Computed values

PbSb2SnO6 [R3, #146] / r2SCAN / static dielectric constant κ 8.4
MgY2ZrN4 [I-42m] / r2SCAN+D3(BJ)-ATM / static dielectric constant κ 11.3
lanthanum tantalum oxide (LaTaO4) [Cmc21, #36], [010] axis strained by +2%, remaining dimensions unchanged / r2SCAN / static dielectric constant κ 50.4 [experimental value: unstrained LaTaO4 (monoclinic P21/c): static permittivity = 21.2 (ceramic, 300 K, infrared reflectivity fit)]
Al2NP [P-4m2] / PBEsol / static dielectric constant κ 12.1
aluminum niobium oxide (AlNbO4) [P2/c, #13], (100) in-plane biaxial strain of +2% / r2SCAN / static dielectric constant κ 25.0 [experimental value: unstrained AlNbO4 (C2/m): static permittivity = 12 (ceramic, at microwave frequency)]
cesium silver arsenide (Cs2AgAs) [Cmcm, #63] / r2SCAN+D4 / static dielectric constant κ 11.3
AgGeNO [Pmc21] / PBEsol / static dielectric constant κ 9.0
Ca2CdWO6 [R3] / r2SCAN / static dielectric constant κ 17.5
GaSiO3 [P-31m, #162] / r2SCAN / static dielectric constant κ 7.8
titanium platinum oxide (TiPt2O6) [P-31m, #162] / PBEsol (remark: doubtful) / static dielectric constant κ 28.3
lanthanum copper tin selenide (La3CuSnSe7) [P63, #173] / PBEsol (remark: doubtful) / static dielectric constant κ 18.3
CsLiI2 [P4/nmm] / r2SCAN / static dielectric constant κ 7.9